DFT results

crystal	symmetry	case	functional	remark	result	experiment
MoTa2NbC4	No. 123	-	SevenNet-l3i5 (machine-learned potential)	-	cell volume per atom 11.1 Å³ per atom	-
VSbO5	No. 15	-	DFT-r2SCAN	-	cell volume per atom 14.4 Å³ per atom	-
LiO	No. 189	ε_[1-100] = +1%, uniaxial	DFT-PBEsol	-	frequency of the lowest Γ-point optical mode (negative values denote imaginary frequencies) 107.6 cm⁻¹; average κL at 300 K 6.548 W/mK; κL (⊥ c, 300 K) 5.780 W/mK; lattice thermal conductivity in the c direction at 300 K 8.084 W/mK; average lattice thermal conductivity of the isotopically pure crystal at 300 K 6.572 W/mK	-
ordered Hf0.5Zr0.5O2	No. 7	-	DFT (LDA)	-	calculated energy band gap 3.68 eV	-
TiAu5	No. 65	-	SevenNet-l3i5 (machine-learned potential)	doubtful: it relaxed to a cell whose proportions differ from the given one's by over 8%	Hill shear modulus 9.55 GPa; Young's modulus (Voigt–Reuss–Hill average) 27.95 GPa; Poisson's ratio νH in the Hill approximation 0.463; longitudinal sound velocity vl (polycrystalline) 2.948 km/s; polycrystalline transverse sound velocity 0.770 km/s; Debye temperature from elastic wave velocities 100.3 K	-
stannite Cu2CdSnSe4	No. 121	-	PBEsol+D3	doubtful: it includes the strain energy of another functional's geometry	E_form -0.32 eV atom⁻¹	-
beta-LiAl	Fd-3m	+2.25% biaxial strain in the (110) plane, other dimensions held	DFT-HSE06	doubtful: the k-mesh, or the interpolation on it, may be too coarse	D(E) averaged from about 0.2 eV below to about 0.2 eV above EF 0.129 states/eV per atom	-
MgLa2TlN	P4/mmm	-	DFT-PBEsol	-	cell volume per atom 23.2 Å³ per atom	-
AlB2-type ScZn2	-	-1% (0001) biaxial strain	OFR2	-	D(E) averaged from about 0.2 eV below to about 0.2 eV above EF 0.612 states/eV per atom; avg. Fermi velocity vF 5.085 10⁵ m/s; ΔE vs. the undeformed cell 1.917 meV atom⁻¹; avg. in-plane stress (+ = tension) -2.185 GPa	-
Cr2FePd2	No. 63	-	DFT-PBEsol	doubtful: the cell and its end members may not have kept one structure	energy relative to the composition-weighted average of Cr3Pd2 and Fe3Pd2 in their I4/mmm forms 30.68 meV atom⁻¹	-
Be4CdTe5	No. 119	ε_[001] = -1.6%, uniaxial	GFN1-xTB (tight binding)	-	cell volume per atom 23.5 Å³ per atom	-
HfV5	P-3m1	-	DFT-PBEsol	-	cell volume per atom 14.3 Å³ per atom	-
ordered AlP0.75As0.25	No. 38	-	DFT-PBEsol	-	directional harmonic mean hole mass ⟨1/mh*⟩⁻¹ 0.319 m_e; Hill shear modulus 44.17 GPa; Young's modulus (Voigt–Reuss–Hill average) 112.6 GPa; Poisson's ratio νH in the Hill approximation 0.274; Vickers hardness (empirical model) 6.670 GPa	-
6H-SiC	P63mc	+2.4% biaxial strain in the (0001) plane	DFT-PBEsol	-	cell volume per atom 10.8 Å³ per atom	unstrained SiC (6-layer polytype, P63mc): volume 10.36 Å³/atom (diffraction)
PdNi2Al	No. 123	P = 5 GPa	v2-sregTM	-	total magnetic moment per atom 0.19 μB per atom	-
Mg6Au2Pd	No. 164	-	DFT (LDA)	doubtful: it includes the strain energy of another functional's geometry	E_form -0.46 eV atom⁻¹	-
VZnBr4	C2/m	on the lattice of VCdBr4	DFT (LDA)	-	total magnetic moment per atom 0.50 μB per atom	-
MnOsSi4	P4/mmm	-	DFT-r2SCAN	-	cell volume per atom 13.7 Å³ per atom	-
LiCa2La3Co3Cu3	No. 5	-	DFT-r2SCAN	-	cell volume per atom 21.6 Å³ per atom	-
OsIn3	P42/mnm	-	PET-OMat-S (machine-learned potential)	-	frequency of the lowest Γ-point optical mode (negative values denote imaginary frequencies) 48.85 cm⁻¹	-
SrIrFeB2	I-4m2	-	DFT-PBEsol	-	D(E) averaged from about 0.2 eV below to about 0.2 eV above EF 0.688 states/eV per atom; spin polarization around the Fermi energy -38.10 %; maximum local spin moment 0.451 Bohr magnetons	-
AgCdScSe3	No. 8	-	DFT (LDA)	doubtful: it includes the strain energy of another functional's geometry	E_form -0.75 eV atom⁻¹	-
Au7Zn	Fm-3m	-	MS2	-	E_form -0.06 eV atom⁻¹	-
Sr5Sb2OTe	No. 123	in the Ba5Sb2OTe lattice	DFT-HSE06	-	frequency of the lowest Γ-point optical mode (negative values denote imaginary frequencies) -66.48 cm⁻¹	-
Ca4MgTe4S	No. 71	-	DFT (LDA)	-	directional harmonic mean hole mass ⟨1/mh*⟩⁻¹ 0.519 m_e	-
ZrO2	Pca21	-	DFT-PBEsol	-	calculated energy band gap 3.86 eV	ZrO2 (phase not stated): band gap 5.8 eV (indirect)
VFe2ScN	P4/mmm	-	PET-OMat-S (machine-learned potential)	-	cell volume per atom 12.0 Å³ per atom	-
ZnTaVO6	No. 1	+3% biaxial strain in (001), no Poisson relaxation	DFT-PBEsol	-	mean nearest-neighbor separation 1.799 Å; minimum distance from Zn to its nearest neighbors 1.902 Å; distance from Zn to its farthest first-shell neighbor 2.009 Å	-
delta-Pd2Al3	-	+2% biaxial strain in (11-20), no Poisson relaxation	PET-OMat-S (machine-learned potential)	-	ΔE vs. the undeformed cell 11.35 meV atom⁻¹; avg. in-plane stress (+ = tension) 5.348 GPa	-
ordered In0.25Ga0.75N	No. 38	-1% (001) biaxial strain	MVS	-	calculated Eg^dir 1.514 eV	In0.25Ga0.75N (alloy, P63mc): band gap 2.55 eV (film, 105 nm, 295 K, optical transmission)
NaCuC2	No. 123	+2% (110) biaxial strain	DFT-r2SCAN	-	a-axis length 3.750 Å; c-axis length 5.011 Å; calculated density 2.606 g cm⁻³; mean nearest-neighbor separation 1.768 Å; minimum distance from C to its nearest neighbors 1.252 Å; distance from C to its farthest first-shell neighbor 1.252 Å	unstrained NaCuC2 (P4/mmm): a = 3.766 Å (X-ray powder diffraction)
orthorhombic SrCuO2	-	-3% (010) biaxial strain	optPBE-vdW	-	cell volume per atom 14.2 Å³ per atom	-